Simulation summary

monoclinic MoReTe4 (Pm) | SevenNet-l3i5 (machine-learned potential) (remark: doubtful: it includes the strain energy of another functional's geometry) | ΔHf -0.17 eV atom⁻¹
Ta2W3Mo (Cmm2) | optB88-vdW | DOS within ~0.2 eV of EF 0.522 states/eV per atom
rhombohedral Cr2O3 (R-3c) | DFT-r2SCAN | calculated VBM–CBM gap 2.50 eV [lab value: band gap 3.3 eV (crystalline)]
thortveitite-type Mg2As2O7, +0.8% uniaxial deformation along [100] | CHGNet 0.3.0 (machine-learned potential) | total energy per atom referenced to zero strain 0.129 meV atom⁻¹ | tension-positive uniaxial stress 0.477 GPa
rhombohedral FeLiC2O6 (R32), -0.75% uniaxial deformation along [0001] | PBE+U | magnetic moment per atom 0.50 μB per atom
rock-salt HfC (Fm-3m) | DFT-PBEsol | density 12.96 g/cm3 | unit cell dimension a 4.605 Å | mean distance between the hafnium site and the 6 closest atoms 2.303 Å [lab value: density 12.7 g/cm³ (cubic), a = 4.64 Å (powder, X-ray diffraction)]
cubic Sr3AsSb (Pm-3m) | vdW-DF-C09 | ΔHf -0.99 eV atom⁻¹
orthorhombic FeMn5Ge2 (Amm2) | r2SCAN+rVV10 | magnetic moment per atom 2.55 μB per atom
trigonal Sn4AuPd6Ag (P-3m1), pressurized to 1.5 GPa | DFT-PBE | V/N 17.6 Å3/atom
GeSb2Se4, ultrathin sheet, biaxial strain ε∥ = +0.8% | vdW-DF-cx (remark: doubtful) | IP 4.89 eV
trigonal PtRhRu2 (P3m1) | DFT-PBEsol | V/N 13.8 Å3/atom
orthorhombic AlIn2As2Sb (Imm2) | PET-MAD-S 1.6 (machine-learned potential) | ΔHf -0.35 eV atom⁻¹
trigonal NiPtFe (P3m1) | DFT (LDA) | DOS within ~0.2 eV of EF 0.911 states/eV per atom | ⟨vF⟩ 3.828 10⁵ m/s | near-EF spin polarization -51.79 % | maximum spin magnetic moment on a single atom 2.677 μ_B
trigonal CdHgSe2 (P3m1) | Stillinger-Weber (force field) | V/N 27.9 Å3/atom
CdPbO2, sheet, -2% biaxial strain in its plane | DFT-PBEsol | hole conductivity effective mass (directional harmonic mean) 0.620 m₀ | total energy per atom referenced to zero strain 7.100 meV atom⁻¹ | average in-plane stress (tensile positive) -1.266 N/m
Al3GaP4 (P-43m) | DFT-PBE | V/N 20.9 Å3/atom
κ-Al2O3, biaxial ε∥ = +1%, (001) plane | DFT-PBEsol | V/N 9.2 Å3/atom [lab value: unstrained Al2O3 (Pna21): volume 8.97 Å³/atom (diffraction)]
4H-SiC (P63mc), +2.4% biaxial strain in the (0001) plane, other dimensions held | DFT-PBE | total energy per atom referenced to zero strain 20.90 meV atom⁻¹ | ⟨σ∥⟩ (tension positive) 12.69 GPa
monoclinic Al3GaN4 (Pm), biaxial ε∥ = +2.25%, (001) plane | DFT (LDA) | calculated direct band gap 3.225 eV [lab value: Al3GaN4 (alloy, P63mc): band gap 5.2 eV (film, doped, 295 K, photoluminescence)]
tetragonal Al2Co4NbTi (P-4m2) | PET-OMat-S (machine-learned potential) (remark: without LO-TO splitting) | ω_max(Γ) 382 cm^-1
orthorhombic Sn2S3Se (Imm2) | DFT-PBEsol (remark: doubtful) | hole conductivity effective mass (directional harmonic mean) 0.529 m₀
tetragonal PbTiO3 (P4mm), -1.5% biaxial strain in the (110) plane | DFT-PBEsol (remark: doubtful) | ε(0) 92.0 [lab value: unstrained PbTiO3 (P4mm): static permittivity 200 (ceramic, approximate)]
orthorhombic VZn2O4 (Imma) | DFT-r2SCAN | maximum spin magnetic moment on a single atom 0.980 μ_B
orthorhombic AuPdCoFe3 (Amm2) | PET-OMat-S (machine-learned potential) (remark: without LO-TO splitting) | ω_max(Γ) 244 cm^-1